r²SCAN run on cobalt monosulfide (space group P42/mmc) finished: maximum atomic magnetic moment μ_max = 1.78 μB, μ0M = 0.00 T, magnitude of the spin polarisation of the Fermi-level density of states = 0.0 %, magnetic energy difference ΔE = E_other − EFM (lowest-energy other order) = -93.5 meV per magnetic atom
r²SCAN+U run on KCo2F6 (space group P21/m) finished: maximum atomic magnetic moment μ_max = 3.06 μB, μ0M = 0.09 T, magnetic energy difference ΔE = E_other − EFM (lowest-energy other order) = -105 meV per magnetic atom
r²SCAN+rVV10 run on AgS2Cl6 (space group P-1) finished: maximum atomic magnetic moment μ_max = 0.25 μB, μ0M = 0.00 T, magnetic energy difference ΔE = E_other − EFM (lowest-energy other order) = -27 meV per magnetic atom
r²SCAN run on silver chromium disulfide (space group R3m) finished: maximum atomic magnetic moment μ_max = 2.76 μB, μ0M = 0.00 T, magnetic energy difference ΔE = E_other − EFM (lowest-energy other order) = -3 meV per magnetic atom; vs observed: ordered moment = 2.66 μB (for Cr, at 1.5 K, by neutron diffraction, on a powder)
r²SCAN+U+rVV10 run on MnFe2O2F4 (space group P42/mnm) finished: maximum atomic magnetic moment μ_max = 4.01 μB, μ0M = 0.00 T, magnetic energy difference ΔE = E_other − EFM (lowest-energy other order) = -156 meV per magnetic atom
r²SCAN+U run on lanthanum cobalt oxide (space group Imma) finished: maximum atomic magnetic moment μ_max = 2.95 μB
r²SCAN run on CsNaAgF6 (space group P4/nmm) (remark: the magnetic order is undecided) finished: maximum atomic magnetic moment μ_max = 0.39 μB, μ0M = 0.00 T, magnetic energy difference ΔE = E_other − EFM (lowest-energy other order) = -0.5 meV per magnetic atom
r²SCAN run on TiFe4B8 (space group Immm) finished: maximum atomic magnetic moment μ_max = 2.66 μB, μ0M = 0.00 T, magnitude of the spin polarisation of the Fermi-level density of states = 0.0 %, magnetic energy difference ΔE = E_other − EFM (lowest-energy other order) = -28 meV per magnetic atom
r²SCAN run on TiVRh (space group I4mm) finished: maximum atomic magnetic moment μ_max = 1.56 μB, μ0M = 0.00 T, magnitude of the spin polarisation of the Fermi-level density of states = 0.0 %, magnetic energy difference ΔE = E_other − EFM (lowest-energy other order) = -94 meV per magnetic atom
r²SCAN+U run on NiTiF6 (space group R-3) finished: maximum atomic magnetic moment μ_max = 1.76 μB, μ0M = 0.00 T, magnetic energy difference ΔE = E_other − EFM (lowest-energy other order) = -2 meV per magnetic atom
r²SCAN run on Cr2Fe3NiPt2 (space group Fmmm) finished: maximum atomic magnetic moment μ_max = 3.17 μB, μ0M = 0.20 T, magnitude of the spin polarisation of the Fermi-level density of states = 86 %, magnetic energy difference ΔE = E_other − EFM (lowest-energy other order) = -319 meV per magnetic atom
r²SCAN+U+rVV10 run on MoPoCl2 (space group C2/m) finished: maximum atomic magnetic moment μ_max = 2.26 μB, μ0M = 0.00 T, magnetic energy difference ΔE = E_other − EFM (lowest-energy other order) = -27 meV per magnetic atom
r²SCAN run on U3Si5B7 (space group Pm) (remark: the magnetic order is undecided) finished: maximum atomic magnetic moment μ_max = 2.25 μB, μ0M = 0.00 T, magnitude of the spin polarisation of the Fermi-level density of states = 0.0 %, magnetic energy difference ΔE = E_other − EFM (lowest-energy other order) = -46 meV per magnetic atom
r²SCAN run on TiMnAs (space group P4/nmm) finished: maximum atomic magnetic moment μ_max = 2.49 μB, μ0M = 0.51 T, magnitude of the spin polarisation of the Fermi-level density of states = 34 %, magnetic energy difference ΔE = E_other − EFM (lowest-energy other order) = 43 meV per magnetic atom
r²SCAN run on K3PdO3 (space group P-1) finished: maximum atomic magnetic moment μ_max = 0.36 μB, μ0M = 0.00 T, magnetic energy difference ΔE = E_other − EFM (lowest-energy other order) = -7 meV per magnetic atom
r²SCAN run on Zr3Pb (space group Pm-3n) finished: maximum atomic magnetic moment μ_max = 0.18 μB, μ0M = 0.13 T, magnitude of the spin polarisation of the Fermi-level density of states = 25 %, magnetic energy difference ΔE = E_other − EFM (lowest-energy other order) = 9 meV per magnetic atom